Simulation summary

Crystal & Symmetry & Case & Method & Volume per atom [A^3/atom] & observed \\
\hline
monoclinic Hg2 Mg1 Se1 Te3 Zn1 & Pm, no. 6 & - & DFT-r2SCAN & 31.4 & - \\
rhombohedral cesium bromide CsBr$_{3}$ & R-3m, no. 166 & - & DFT (LDA) & 52.3 & - \\
Ga5Al3TeSe7 & P3m1 & at 6 GPa & rev-vdW-DF2 & 22.5 & - \\
NiAs-type MgTe & - & under biaxial strain of +4.5% in the (0001) plane & PET-OMAD-S (machine-learned potential) & 27.3 & unstrained MgTe (P63mc): volume 33.00 Å³/atom (diffraction) \\